α-Si3N4, gold substitutional on silicon (site 2 of 2), 1 in 12 by DFT-HSE06 -> theoretical max. energy gap near EF 1.902 eV, theoretical energy gap between occupied and unoccupied states 0.000 eV, net magnetic moment of the simulation cell (spin only) 1 Bohr magnetons, highest spin magnetic moment among all atomic sites 0.419 Bohr magnetons; vs measured: undoped Si3N4 (P31c): optical gap 5.6 eV (powder, diffuse reflectance edge)
CaAg3Ga3 in P21/m by DFT-PBEsol -> minimum atomic pair distance r_min 2.592 Å
KCdAs in P4/nmm by DFT-HSE06 -> theoretical Eg^dir 0.832 eV
SrMg2CrN4 in Pmn21, sulfur substitutional on nitrogen (site 1 of 3), 1 in 16 by DFT-HSE06 -> theoretical max. energy gap near EF 2.006 eV, theoretical energy gap between occupied and unoccupied states 2.006 eV, net magnetic moment of the simulation cell (spin only) 1 Bohr magnetons, highest spin magnetic moment among all atomic sites 0.844 Bohr magnetons